r2SCAN meta-GGA gives tetragonal MgPd8 (I4/mmm, no. 139) a bulk modulus of 168 GPa.
isotropic Eliashberg theory in r2SCAN gives tetragonal CaCu6Ge2 (P4/mmm, no. 123) a superconducting temperature by isotropic Eliashberg theory of 0.0 K.
r2SCAN meta-GGA predicts that tetragonal KPtIn6 (P4/mmm, no. 123) has a ratio of the second-greatest to the greatest of the three principal plasma energies of 1, a share of sunlight that a flat surface absorbs of 35 %, a transmittance of daylight through a film 200 nm thick of 0.00 %, a plasmonic quality −ε1/ε2 at 555 nm of 0.47, a reflectance at 555 nm of 64 % and a contrast of the reflectance between polarisations at 555 nm of 19 points.
r2SCAN meta-GGA gives orthorhombic Pr3Rh2Sn7 (Cmmm, no. 65) a formation energy of -0.72 eV/atom.
r2SCAN meta-GGA gives orthorhombic BaMn2O4 (Pbcn, no. 60) a largest atomic moment of 3.11 μB, a magnetisation of 0.00 T and a lead of parallel spins over the best other order of -119 meV per magnetic atom.
HSE06, with r2SCAN's spin-orbit correction predicts that LuYO2(O2) (Cm) has a calculated band gap in the photodiode of 5.80 eV.
r2SCAN meta-GGA predicts that rhombohedral Sc4SnS2 (R-3m, no. 166) has a bulk modulus of 83 GPa.
r2SCAN meta-GGA gives a (30-32)-oriented surface of hexagonal ScHf3Zr2 (P-62m, no. 189) a surface energy of 2.01 J/m2.
r2SCAN, for the best-conducting or the mean polarisation predicts that trigonal TiNb3Al2C2 (P3m1, no. 156) (remark: above a zero of ε1 at 1.16 eV that is too damped to count) has an energy of the lowest plasmon for the best-conducting or the mean polarisation of 19.10 eV.
r2SCAN meta-GGA gives a (111)-oriented surface of alpha-TiAu a surface energy of 1.73 J/m2.
a learned potential, harmonic, on a structure that the potential relaxed and DFT didn't predicts that rhombohedral Ag4Mn3O8 (R32, no. 155) has a lowest optical phonon at Γ (negative if imaginary) by a learned potential of -16 cm⁻¹, a highest phonon at Γ without the LO shift by a learned potential of 651 cm⁻¹, a lowest phonon among the waves that double the cell (negative if imaginary) by a learned potential of -16 cm⁻¹, a most imaginary phonon (negative, or 0 if there is none) by a learned potential of -16 cm⁻¹ and a top of the phonon spectrum by a learned potential of 665 cm⁻¹.
r2SCAN+rVV10 predicts that a (01-13)-oriented surface of trigonal La2TeS2 (P-3m1, no. 164) has a surface energy of 0.71 J/m2.
r2SCAN+rVV10 predicts that orthorhombic SmGaO3 (Pnma, no. 62) (remark: 4f moments left out) has a net magnetic moment of 0.00 μB/atom.
r2SCAN meta-GGA predicts that defect chalcopyrite CdGa2S4 (remark: without LO-TO splitting) has a highest zone-center phonon frequency of 362 cm-1. Experiment gives CdGa2S4 (I-4) a highest zone-centre phonon of 363 cm⁻¹ (single crystal, room-temperature Raman).
DFT-LDA gives a (100)-oriented surface of tetragonal In5Bi3 (I4/mcm, no. 140) a surface energy of 0.48 J/m2.
r2SCAN+U predicts that monoclinic Li4Al3Cr3Sb2O16 (Cm, no. 8) has a formation energy of -2.52 eV/atom.